Al2Ge4O11 (space group P-1, #2) by DFT-LDA → electron effective mass 0.43 m_e
Ge7C (space group C2/m, #12), +0.75% biaxial strain in the (001) plane by optB88-vdW → average DOS within approximately ±0.4 eV of the Fermi level 0.121 states/eV per atom
Al2NP (space group R-3m), -0.75% uniaxial strain along [1-100] by DFT (PBEsol) → average DOS within approximately ±0.2 eV of the Fermi level 0.208 states/eV per atom, average electron speed at the Fermi level 8.242 10⁵ m/s, strain energy Es 0.089 meV/atom, applied uniaxial stress (σ > 0 for tension) -0.517 GPa
ordered Hf0.75Ti0.25O2 (space group P-4m2, #115), at 16 GPa by PET-OMat-S (machine-learned potential) → volume 10.2 Å³ per atom
In2Te3, freestanding sheet, +0.75% biaxial strain in its plane by revPBE → average DOS within approximately ±0.2 eV of the Fermi level 0.356 states/eV per atom
B2NP (space group Amm2, #38) by r2SCAN+D4 → electron effective mass 0.48 m_e
AgLiMnS2 (space group I-4m2) by DFT (PBEsol) (remark: not the ground state) → mass density 4.585 g/cc, ⟨dNN⟩ 2.500 Å, a 3.821 Å, c 11.60 Å, ⟨d⟩ from the Mn site to its 4 NNs 2.349 Å
ScAlBN3 (space group P3m1, #156) by MACE-MPA-0 (machine-learned potential) → ΔHf -1.01 eV per atom
HfSn3O8 (space group C222, #21) by r2SCAN meta-GGA → electron effective mass 0.34 m_e
rock-salt PbSe by PET-OMat-S (machine-learned potential) → volume 30.0 Å³ per atom; vs expt.: volume 28.67 Å³/atom (298 K, diffraction)
MnNi2Co (space group P3m1) by PET-OMat-S (machine-learned potential) → second-order elastic constant C44 71.62 GPa, Hill-averaged Poisson ratio 0.247, isotropic aggregate VP 5.449 km s⁻¹, transverse acoustic velocity vT in polycrystalline form 3.159 km s⁻¹, Debye temperature from elastic constants 472.5 K
ordered Ge0.125Si0.875C (space group R3m, #160), -0.8% biaxial strain in the (0001) plane by r2SCAN meta-GGA → hole effective mass (harmonic mean over directions) 0.585 m_e, strain energy Es 2.594 meV/atom, average in-plane stress (σxx + σyy)/2 (tensile > 0) -5.021 GPa
Ni3Cu4 (space group I4/mmm, #139) by EAM (force field) (remark: without LO-TO splitting) → highest Γ-point phonon frequency 266 cm⁻¹
ordered W0.75Mo0.25O3 (space group P4, #75), +1.5% biaxial strain in the (001) plane, other dimensions held by MACE-MPA-0 (machine-learned potential) (remark: without LO-TO splitting) → highest Γ-point phonon frequency 1002 cm⁻¹
Pd2Au2In3Sn (space group Amm2), +1.2% uniaxial strain along [001] by DFT-LDA → average DOS within approximately ±0.4 eV of the Fermi level 0.334 states/eV per atom, applied uniaxial stress (σ > 0 for tension) 0.791 GPa
Mg2SnSiN4 (space group I-4, #82) by PET-OMat-S+D3(BJ) (machine-learned potential) → frequency of the lowest Γ-point optical mode (negative values denote imaginary frequencies) 222.7 cm⁻¹
ScVMo2 (space group P2/m, #10), +3% biaxial strain in the (010) plane by DFT (PBEsol) → frequency of the lowest Γ-point optical mode (negative values denote imaginary frequencies) 121.0 cm⁻¹
ZnSiO3 (space group Imm2, #44), started as Cm by DFT (PBEsol) → energy difference ΔE with respect to the Imm2 phase 0.010 meV/atom
ZrS2, freestanding sheet, on the lattice of PtS2 by r2SCAN meta-GGA → VBM depth below vacuum 6.48 eV
LiNbO3-type ZnSnO3, +1% uniaxial strain along [11-20] by MACE-MPA-0 (machine-learned potential) → volume 11.7 Å³ per atom
Hf2InC MAX phase (space group P6_3/mmc, #194) by MACE-MPA-0 (machine-learned potential) → ΔHf -0.75 eV per atom
Hf2ZrS6 (space group P-3m1, #164), -0.75% biaxial strain in the (0001) plane by PBE+D3(BJ) → strain energy Es 1.392 meV/atom, average in-plane stress (σxx + σyy)/2 (tensile > 0) -1.297 GPa
TiSnSSe3, freestanding sheet, -1% uniaxial strain along a shortest lattice vector by HSE06 hybrid DFT → theoretical band-gap energy 0.00 eV
PdAs2 (space group Pa-3) by DFT (PBE) → average DOS within approximately ±0.4 eV of the Fermi level 0.287 states/eV per atom